Calculated properties

2H-MoSe2, neutral molybdenum vacancy, 24-atom supercell / HSE06 hybrid DFT (remark: doubtful) / theoretical widest gap near the Fermi level: 0.340 eV; vs observed: undoped MoSe2 (2H, P63/mmc): band gap 1.1 eV (indirect)
Si, substitutional aluminum dopant, substitution level 1/32 / GGA-PBE / theoretical widest gap near the Fermi level: 0.535 eV / theoretical gap between filled and empty levels: 0.000 eV; vs observed: undoped Si (crystalline, Fd-3m): band gap 1.1 eV
NaCl-type BaS, phosphorus atom occupying a sulfur lattice site, substitution level 1/16 / GGA-PBE / theoretical widest gap near the Fermi level: 1.582 eV / theoretical gap between filled and empty levels: 0.000 eV; vs observed: undoped BaS (rock salt, Fm-3m): band gap 3.8 eV (indirect)
Ga5AlN6 in P31m, carbon atom occupying a nitrogen lattice site (site 3 of 3), 5.56% C substitution / HSE06 hybrid DFT / theoretical widest gap near the Fermi level: 2.762 eV / theoretical gap between filled and empty levels: 0.000 eV / net spin moment of the cell: 1 μB / largest spin moment on one atom: 0.253 μB
Cd2MnS3 in P3m1, indium atom occupying a cadmium lattice site (site 2 of 2), 12.5% In substitution / HSE06 hybrid DFT (remark: not the ground state; doubtful: the moment doesn't fit the electron count, so bands are partly filled on this k-mesh) / theoretical widest gap near the Fermi level: 1.354 eV / theoretical gap between filled and empty levels: 0.000 eV / net spin moment of the cell: 19.5 μB / largest spin moment on one atom: 4.509 μB
Sb2Se3 in Pnma, bromine atom occupying a selenium lattice site (2-fold site), substitution level 1/24 / r2SCAN meta-GGA / theoretical widest gap near the Fermi level: 0.941 eV / theoretical gap between filled and empty levels: 0.000 eV; vs observed: undoped Sb2Se3 (orthorhombic, Pnma): band gap 1.2 eV
Li4Cl3Br in Cmmm, sulfur atom occupying a chlorine lattice site (site 2 of 2), substitution level 1/12 / HSE06@PBE / theoretical widest gap near the Fermi level: 4.521 eV / theoretical gap between filled and empty levels: 1.676 eV / net spin moment of the cell: 1 μB / largest spin moment on one atom: 0.381 μB
Ga3Al3NP5 in Cm, neutral antisite phosphorus on the gallium sublattice (next to 2 N and 2 P), 36-atom supercell / HSE06@PBE / theoretical widest gap near the Fermi level: 1.129 eV / theoretical gap between filled and empty levels: 1.129 eV
SnGe5N8 in R-3m, oxygen atom occupying a nitrogen lattice site (next to 4 Ge), substitution level 1/16 / SCAN / theoretical widest gap near the Fermi level: 1.164 eV / theoretical gap between filled and empty levels: 0.000 eV
stishovite (SiO2) in P42/mnm, aluminum atom occupying a silicon lattice site, substitution level 1/8 / r2SCAN meta-GGA / theoretical widest gap near the Fermi level: 6.486 eV / theoretical gap between filled and empty levels: 0.000 eV; vs observed: undoped SiO2 (P42/mnm): optical gap 8.75 eV (single crystal, 290 K, optical absorption threshold)
willemite-II Si3N4, carbon atom occupying a nitrogen lattice site, substitution level 1/16 / r2SCANh (remark: doubtful) / theoretical widest gap near the Fermi level: 2.483 eV; vs observed: undoped Si3N4 (amorphous): band gap 5.0 eV (stoichiometric)
KYS2 in R-3m, arsenic atom occupying a sulfur lattice site, 12.5% As substitution / r2SCAN0 / theoretical widest gap near the Fermi level: 2.048 eV / theoretical gap between filled and empty levels: 0.000 eV / net spin moment of the cell: 1 μB / largest spin moment on one atom: 0.355 μB; vs observed: KYS2 (R-3m): band gap 4.01 eV (doped, band edge in photoluminescence excitation)
3R-AgGaO2, neutral interstitial oxygen, 28-atom supercell / HSE06@PBE / theoretical widest gap near the Fermi level: 1.325 eV / theoretical gap between filled and empty levels: 1.325 eV / net spin moment of the cell: 1.998 μB / largest spin moment on one atom: 0.418 μB; vs observed: undoped AgGaO2 (3-layer polytype, R-3m): band gap 2.5 eV (powder, diffuse reflectance)
ThO2 in Fm-3m, fluorine atom occupying an oxygen lattice site, substitution level 1/16 / GGA-PBEsol / theoretical widest gap near the Fermi level: 4.173 eV / theoretical gap between filled and empty levels: 0.000 eV; vs observed: undoped ThO2 (fluorite (cubic), Fm-3m): band gap 5.4 eV (single crystal, spectroscopic ellipsometry)
antifluorite Li2Te in Fm-3m, As substituting for Te, 12.5% As / GGA-PBEsol (remark: doubtful: the moment doesn't fit the electron count, so bands are partly filled on this k-mesh) / theoretical widest gap near the Fermi level: 1.997 eV / theoretical gap between filled and empty levels: 0.000 eV
GaAl5P6 in P1, neutral Ga-on-Al antisite (site 3 of 5), 48-atom cell / r2SCAN0 / theoretical widest gap near the Fermi level: 3.356 eV / theoretical gap between filled and empty levels: 3.356 eV
ZnGa2O4 in I41/amd, manganese atom occupying a zinc lattice site, substitution level 1/4 / HSE03 (remark: doubtful) / theoretical widest gap near the Fermi level: 2.615 eV
CrF2 in P21/c, silver atom occupying a chromium lattice site, -1.2% (100) epitaxial strain, dopant fraction 1/12 / r2SCAN+rVV10 / theoretical widest gap near the Fermi level: 0.645 eV / theoretical gap between filled and empty levels: 0.417 eV
Sr2Zr7O16 in R-3, neutral O vacancy (site 1 of 4), 25-atom cell / HSE06@PBE / theoretical widest gap near the Fermi level: 4.163 eV / theoretical gap between filled and empty levels: 1.480 eV
ScBi2AlO6 in R3, neutral Al-on-Bi antisite (site 2 of 2), 30-atom cell / DFT-LDA / theoretical widest gap near the Fermi level: 2.647 eV / theoretical gap between filled and empty levels: 2.647 eV
BaSr2Ti3O9 in P-3m1 / HSE06 hybrid DFT / theoretical widest gap near the Fermi level: 3.255 eV / theoretical gap between filled and empty levels: 3.255 eV
Ge5SiN8 in I-4, neutral N interstitial, 28-atom cell / PBE0@PBE / theoretical widest gap near the Fermi level: 2.352 eV / theoretical gap between filled and empty levels: 2.352 eV / net spin moment of the cell: 1 μB / largest spin moment on one atom: 0.174 μB
Hf3ZrO8 in Amm2, neutral antisite zirconium on the hafnium sublattice (site 2 of 2), 24-atom supercell / HSE06@PBE / theoretical widest gap near the Fermi level: 6.337 eV / theoretical gap between filled and empty levels: 6.337 eV
Ga2SeS in P-6m2, silicon atom occupying a gallium lattice site (next to 1 Ga and 3 S), substitution level 1/16 / PBE+D3(BJ) / theoretical widest gap near the Fermi level: 0.694 eV / theoretical gap between filled and empty levels: 0.000 eV
orthorhombic MgSiN2 in Pna21, Sb substituting for Si, 12.5% Sb / HSE06@PBE / theoretical widest gap near the Fermi level: 2.605 eV / theoretical gap between filled and empty levels: 1.191 eV / net spin moment of the cell: 1 μB / largest spin moment on one atom: 0.138 μB; vs observed: undoped MgSiN2 (wurtzite-type superstructure, orthorhombic, Pna21): band gap 5.6 eV (powder, X-ray absorption and emission spectroscopy)
Al8P3As5 in Cm, neutral aluminum vacancy (site 5 of 8), 32-atom supercell / PBE+D3(BJ) (remark: doubtful: the moment doesn't fit the electron count, so bands are partly filled on this k-mesh) / theoretical widest gap near the Fermi level: 1.053 eV / theoretical gap between filled and empty levels: 0.000 eV
Li16SBr11Cl4 in P1 / HSE06 hybrid DFT / theoretical widest gap near the Fermi level: 4.093 eV / theoretical gap between filled and empty levels: 1.956 eV / largest spin moment on one atom: 0.493 μB
Ba2SnO4 in I4/mmm / HSE06@PBE / theoretical widest gap near the Fermi level: 3.990 eV / theoretical gap between filled and empty levels: 3.990 eV
vacancy-ordered double perovskite Cs2SnCl6 in Fm-3m, neutral tin vacancy, 36-atom supercell / GGA-PBE / theoretical widest gap near the Fermi level: 0.921 eV / theoretical gap between filled and empty levels: 0.762 eV; vs observed: undoped Cs2SnCl6 (vacancy-ordered double perovskite, Fm-3m): band gap 3.9 eV
Si4N4SeO in Cm / HSE06@PBE / theoretical widest gap near the Fermi level: 5.389 eV / theoretical gap between filled and empty levels: 5.389 eV
Al4P2AsSb in R3m, tellurium atom occupying an antimony lattice site, substitution level 1/4 / GGA-PBE / theoretical widest gap near the Fermi level: 0.700 eV / theoretical gap between filled and empty levels: 0.000 eV
wurtzite MgTe, neutral oxygen interstitial, 36-atom supercell / HSE06@PBE / theoretical widest gap near the Fermi level: 2.712 eV / theoretical gap between filled and empty levels: 2.712 eV; vs observed: undoped MgTe (β, wurtzite, P63mc): band gap 3.49 eV (direct)